First-principles data

formula & symmetry & functional & remark & volume [Å³ per atom] & observed \\
\hline
Fe3Ni2 & Immm & MEAM (force field) & doubtful: it relaxed to a cell whose proportions differ from the given one's by over 8% & 11.6 & - \\
WTeSe & Pm & r2SCAN+rVV10 & - & 23.3 & - \\
α-cristobalite SiO2 & P41212 & DFT-r2SCAN & - & 14.3 & volume 14.11 Å³/atom (10 K, diffraction) \\
sodium bismuth sulfide & R-3m & PBE+D3 & - & 24.3 & - \\
Sr2ZrSnO6 & P4/mbm & DFT-r2SCAN & - & 13.6 & - \\
cubic SrTiO3 & Pm-3m & PET-MAD-S 1.6 (machine-learned potential) & - & 11.9 & volume 11.85 Å³/atom (diffraction) \\
B2 CoGa & Pm-3m & DFT-PBE & - & 12.1 & volume 11.98 Å³/atom (diffraction) \\
Pb2TiSnO6 & R3m & MACE-MPA-0 (machine-learned potential) & - & 13.5 & - \\
NbVN2 & P-6 & DFT-PBEsol & - & 10.3 & - \\
ordered Ta0.5Nb0.5P & Pc & DFT-r2SCAN & - & 15.9 & - \\
HfSiC2 & Cm & PET-MAD-S 1.6 (machine-learned potential) & - & 12.6 & - \\
zinc-blende indium antimonide & F-43m & DFT (LDA) & - & 33.7 & volume 34.12 Å³/atom (diffraction) \\